Simulation summary

We ran PBEsol on BaMgPd2 (R-3m) and found that its density of states within about 0.2 eV of the Fermi level is 0.423 states/eV per atom, its mean Fermi velocity is 5.242 10⁵ m/s, its shear modulus (Hill average) is 22.32 GPa, its Young's modulus (Hill average) is 57.13 GPa, its elastic constant C11 is 86.56 GPa and its elastic constant C12 is 27.03 GPa. When Nb₂AsP (R3m, #160) (on the lattice of Hf2AsP) is calculated with r2SCAN (remark: doubtful), the Drude plasma energy (along c) is 5.691 eV and the resistivity times mean free path, ρλ (along c) is 7.212 10⁻¹⁶ Ω m². We ran MACE-MPA-0+D3(BJ) (machine-learned potential) on In2SnTeO8 (Cmmm) and found that its lowest optical phonon at the zone centre (negative if imaginary) is 82.56 cm⁻¹. We ran PBEsol+SOC on Heusler TaCo₂Al (-0.75% uniaxial strain along [110]) and found that its density of states within about 0.2 eV of the Fermi level is 0.472 states/eV per atom, its largest spin moment on one atom is 0.966 μB and its largest orbital moment on one atom, in size is 0.054 μB. Experiment gives unstrained TaCo2Al (Fm-3m) an ordered moment of 0.75 μB (for Co). We ran PBEsol on InAlN2 (Pmm2) and found that its lowest optical phonon at the zone centre (negative if imaginary) is 80.74 cm⁻¹, its mean lattice thermal conductivity at 300 K is 61.95 W/(m K) and its mean lattice thermal conductivity at 300 K with a single isotope of each element is 62.37 W/(m K). We ran PBEsol on BaSrTe2 (P4/mmm) and found that its formation energy is -1.74 eV/atom. We ran MS2 on YAuZn₂Ge (I4mm, #107) (remark: doubtful: it includes the strain energy of another functional's geometry) and found that its formation energy is -0.58 eV/atom. When NaBaHgSb (F-43m) is calculated with PBEsol+D3, the mean electron effective mass is 0.17 m_e.